Calculated properties

MgMoN2 (P6_3/mmc), +4.5% equibiaxial strain in (10-10)
functional: r2SCAN+D3(BJ)
average volume per atom: 10 Å³ per atom
measured: unstrained MgMoN2 (P63/mmc): volume 9.68 Å³/atom (298 K, diffraction)

In2Al2NAs3 (Amm2)
functional: DFT (PBEsol)
average volume per atom: 22 Å³ per atom

CsAgTe (P-6m2)
functional: DFT (PBEsol)
average volume per atom: 36 Å³ per atom

rubidium tetrachlorochromate(II) (I4/mmm)
functional: r2SCAN meta-GGA
average volume per atom: 29 Å³ per atom
measured: volume 29.78 Å³/atom (diffraction)

niobium gallium carbide MAX phase (P6_3/mmc), +2.4% equibiaxial strain in (10-10)
functional: r2SCAN+D3(BJ)-ATM
average volume per atom: 15 Å³ per atom

tungsten oxytetrachloride (I4)
functional: r2SCAN+rVV10
average volume per atom: 23 Å³ per atom
measured: volume 23.94 Å³/atom (diffraction)

Hf4TiS6Se4 (P3m1), under uniaxial strain of -0.5% in the [1-100] direction
functional: HSE06+D3(BJ)
average volume per atom: 21 Å³ per atom

AgV2Ga4 (I4/mmm)
functional: r2SCAN+rVV10
average volume per atom: 15 Å³ per atom

Mg4Cu3In (P4/mmm)
functional: vdW-DF-C09
average volume per atom: 17 Å³ per atom

VCr2Co6Al3 (Immm)
functional: PET-OMat-S (machine-learned potential)
average volume per atom: 12 Å³ per atom

KTaP2 (I-42d)
functional: WC
average volume per atom: 30 Å³ per atom

ZrIrAuZn (I-4m2)
functional: r2SCAN meta-GGA
average volume per atom: 16 Å³ per atom

K3LiO2 (Ibam)
functional: r2SCAN meta-GGA
average volume per atom: 20 Å³ per atom

MgHg5S2Te4 (P3m1), at 6 GPa
functional: DFT-LDA
average volume per atom: 27 Å³ per atom

NiInSn (I4/mmm)
functional: HSE12s
average volume per atom: 19 Å³ per atom

AgBiOTe (P4/nmm)
functional: HISS+SOC
average volume per atom: 21 Å³ per atom